formula; symmetry; case; method; remark; result; observed
Lu2Sc2Si3 (lutetium scandium silicide); P-6m2, hexagonal; at p = 6 GPa; WC; -; computed band gap 0.00 eV; -
ordered AlP0.5Sb0.5; R3m, rhombohedral; (10-10) biaxial strain, ε∥ = -1.5%, ε⊥ = 0; GGA-PBEsol; -; lowest optical phonon at the zone centre (negative if imaginary) 62.45 cm⁻¹; -
ordered NiGe0.25Si0.75; Amm2, orthorhombic; +0.75% (001) biaxial strain; MACE-MPA-0 (machine-learned potential); -; volume 12.1 Å³ per atom; -
VWN2 (vanadium tungsten nitride); Pmm2, orthorhombic; -; GGA-PBE; -; volume 9.5 Å³ per atom; -
NaYSi2O6; P4/mmm, tetragonal; -; SevenNet-l3i5 (machine-learned potential); -; "elastic constant C44 162.1 GPa; Poisson's ratio (Hill average) 0.262; longitudinal speed of sound in a polycrystal 8.948 km/s; transverse speed of sound in a polycrystal 5.081 km/s; elastic Debye temperature 799.7 K"; -
CaMg2Bi2 intermetallic; P-3m1, trigonal; -; DFT-LDA; without LO-TO splitting; top optical phonon 241 cm⁻¹; -
ordered In0.5Ga0.5P; P3m1, trigonal; -3% (0001) biaxial strain; r2SCAN meta-GGA; -; lowest optical phonon at the zone centre (negative if imaginary) 45.67 cm⁻¹; -
Hf2ZrS2Se4; -; atomically thin sheet, -1% equibiaxial in-plane strain; GGA-PBE; -; electron affinity 5.11 eV; -
Ni4AlGe; Pmc21; -; GGA-PBE; -; largest spin moment on one atom 0.000 μB; -
YRh3B (yttrium rhodium boride); Pm-3m, cubic; at the lattice parameters of LaRh3B; GGA-PBE; -; computed band gap 0.00 eV; unstrained YRh3B (Pm-3m): band gap 0 eV (a metal, no gap)
39R-SiC; R3m, rhombohedral; +2.25% uniaxial strain parallel to [0001]; GGA-PBEsol; -; "lattice constant a 3.075 Å; lattice constant c 100.4 Å; density 3.157 g/cm³; mean distance to the nearest neighbour 1.892 Å; shortest distance from Si to its first shell of neighbours 1.891 Å; longest distance from Si to its first shell of neighbours 1.926 Å"; "unstrained SiC (33R, R3m): a = 3.08, c = 83.1 Å; unstrained SiC (phase not stated): density 3.16 g/cm³"
Al2MoO6; P-31m; -; GGA-PBEsol; -; static permittivity 29.9; -
LuTe; P-6m2; -; PBE+D3(BJ); -; volume 26.8 Å³ per atom; LuTe (Fm-3m): volume 26.48 Å³/atom (diffraction)
SbP2; P21/m, monoclinic; -; PBE+D3(BJ); -; density of states within about 0.2 eV of the Fermi level 0.381 states/eV per atom; -
Al2SeS; R3m; -; PET-OMAD-S+D3(BJ) (machine-learned potential); -; bulk modulus 38 GPa; -
Ba2ZrSnO6; P4/mmm; P4/mmm order with 33% unlike pairs; GGA-PBE; -; "density 6.510 g/cm³; mean distance to the nearest neighbour 2.263 Å"; -
Pt3NiGe2Si2; Pm; -; revPBE; -; volume 15.7 Å³ per atom; -
YSc4InN6; Cm; -; SevenNet-0+D3(BJ) (machine-learned potential); -; volume 12.0 Å³ per atom; -
Sr3PbTi2O9 (strontium lead titanium oxide); P-3m1, trigonal; -; MACE-MPA-0 (machine-learned potential); without LO-TO splitting; top optical phonon 762 cm⁻¹; -
Ti2HfCN2; Immm, orthorhombic; -0.8% (100) biaxial strain; PET-OMat-S (machine-learned potential); -; volume 10.5 Å³ per atom; -
ScNbPb2F6 (scandium niobium lead fluoride); Amm2, orthorhombic; -; rVV10; -; "density 6.699 g/cm³; mean distance to the nearest neighbour 2.309 Å; lattice constant a 7.305 Å; lattice constant b 3.022 Å; lattice constant c 14.97 Å; mean distance from the Pb site to its 2 nearest neighbours 2.899 Å"; -
K3PS4; I-42m, tetragonal; -; GGA-PBE; -; energy of formation -0.91 eV per atom; -
C3Si5; Amm2, orthorhombic; -; PET-OMAD-S (machine-learned potential); -; lowest optical phonon at the zone centre (negative if imaginary) 135.4 cm⁻¹; -
zincblende ZnTe; -; +1.5% (110) biaxial strain; GGA-PBEsol; doubtful; mean electronic relative permittivity 9.159; unstrained ZnTe (F-43m): electronic permittivity 7.4